DFT results

With PET-OMat-S (machine-learned potential), we obtain for MnFeNi2 in I4/mmm a bulk modulus B_0 of 94 GPa.
With MACE-MPA-0 (machine-learned potential), we obtain for ordered ScTa0.5Nb0.5O4 in P-1, #2 (superlattice period 2 + 2) a bulk modulus B_0 of 162 GPa.
With MACE-MPA-0 (machine-learned potential), we obtain for Au2CuIn in Pmmm a bulk modulus B_0 of 105 GPa.
Calculations on CsSnCl2Br in P4/mmm with PET-OMat-S (machine-learned potential) yield a bulk modulus B_0 of 21 GPa.
With PET-OMAD-S (machine-learned potential), we obtain for Zr2TaNbN4 in Cm (1 + 1 superlattice) a bulk modulus B_0 of 266 GPa.
Calculations on ordered Sn0.5Ge0.5SSe in P3m1, #156 (superlattice period 1 + 1) with PBEsol+D3(BJ) yield a bulk modulus B_0 of 48 GPa.
With PET-MAD-S 1.6 (machine-learned potential), we obtain for ordered Hf0.5Zr0.5MoN2 in P-6m2, #187 (superlattice period 1 + 1) a bulk modulus B_0 of 222 GPa.
With PBEsol, we obtain for CdMgZn2Se2S2 in P3m1 (2 + 2 superlattice) a bulk modulus B_0 of 61 GPa.
With PET-OMat-S (machine-learned potential), we obtain for Co2Pt2CuNi in Pmn21 (2 + 2 superlattice) a bulk modulus B_0 of 188 GPa.
With MACE-MPA-0 (machine-learned potential), we obtain for Sr2SeSO6 in Pm (1 + 1 superlattice) a bulk modulus B_0 of 55 GPa.
Calculations on InGaPAs in Pmm2 (3 + 3 superlattice) with GFN1-xTB (tight binding) yield a bulk modulus B_0 of 65 GPa.
Calculations on ordered Zr2CSe0.5S0.5 in P-6m2, #187 (superlattice period 1 + 1) with MACE-MPA-0 (machine-learned potential) yield a bulk modulus B_0 of 162 GPa.
With MACE-MPA-0 (machine-learned potential), we obtain for CoPtPdNi in Pmmm, #47 a bulk modulus B_0 of 202 GPa.
With PET-MAD-S 1.6 (machine-learned potential), we obtain for Ag2AlGaTe4 in P3m1 (1 + 1 superlattice) a bulk modulus B_0 of 43 GPa.
Calculations on HfZrTi2N2 in Pm (1 + 1 superlattice) with PET-MAD-S 1.6 (machine-learned potential) yield a bulk modulus B_0 of 178 GPa.
Calculations on ZrHfCN in P4/mmm, #123 with MACE-MPA-0 (machine-learned potential) yield a bulk modulus B_0 of 281 GPa.
Calculations on wurtzite aluminium arsenide in P63mc, #186 with MACE-MPA-0+D3(BJ) (machine-learned potential) yield a bulk modulus B_0 of 90 GPa. Experiment gives AlAs (F-43m) a bulk modulus of 77.2 GPa.
Calculations on Mn2NiCuBiSb in Pmm2, #25 (superlattice period 1 + 1) with SevenNet-0 (machine-learned potential) yield a bulk modulus B_0 of 88 GPa.
Calculations on Li2Mg2BiAs in P4mm, #99 (superlattice period 1 + 1) with PET-OMat-S (machine-learned potential) yield a bulk modulus B_0 of 41 GPa.
Calculations on NbSiC2 in P63mc, #186 with PET-OMat-S (machine-learned potential) yield a bulk modulus B_0 of 186 GPa.
With PET-OMat-S (machine-learned potential), we obtain for AgAuNi2Pd2Sn2 in P3m1 (1 + 1 superlattice) a bulk modulus B_0 of 84 GPa.
Calculations on Mn2NiCuSb2 in P-4m2, #115 with SevenNet-0 (machine-learned potential) yield a bulk modulus B_0 of 89 GPa.
With GFN1-xTB (tight binding), we obtain for diamond-cubic germanium a bulk modulus B_0 of 70 GPa. In experiments on it, the bulk modulus is 77 GPa (diamond cubic).
Calculations on rubidium chloride (RbCl) in Pm-3m, #221 with PET-OMAD-S (machine-learned potential) yield a bulk modulus B_0 of 20 GPa. In experiments on it, the bulk modulus is 18.2 GPa (CsCl structure, high-pressure phase, equation-of-state fit extrapolated to zero pressure, high-pressure X-ray diffraction).
Calculations on Hg2SiGeN4 in P3m1 (1 + 1 superlattice) with MACE-MPA-0 (machine-learned potential) yield a bulk modulus B_0 of 136 GPa.
With PBE, we obtain for ordered Mo0.5W0.5O3 in P21/m, #11 (superlattice period 2 + 2) a bulk modulus B_0 of 106 GPa.
Calculations on ordered CdS0.5Te0.25Se0.25 in P-4m2, #115 (superlattice period 1 + 1) with PET-MAD-S 1.6 (machine-learned potential) yield a bulk modulus B_0 of 50 GPa.
Calculations on AgNiPdSn in P3m1, #156 with PET-OMat-S (machine-learned potential) yield a bulk modulus B_0 of 74 GPa.
Calculations on CuIr in P4/mmm, #123 (superlattice period 1 + 1) with PET-OMAD-S (machine-learned potential) yield a bulk modulus B_0 of 234 GPa.
With MACE-MPA-0 (machine-learned potential), we obtain for SbAlNAs in P3m1, #156 a bulk modulus B_0 of 70 GPa.
Calculations on ordered Al0.5Ga0.5P in P-4m2, #115 (superlattice period 3 + 3) with MACE-MPA-0+D3(BJ) (machine-learned potential) yield a bulk modulus B_0 of 92 GPa.
Calculations on ordered InAl0.5Ga0.5O3 in P-3m1, #164 (superlattice period 2 + 2) with MACE-MPA-0+D3(BJ) (machine-learned potential) yield a bulk modulus B_0 of 175 GPa.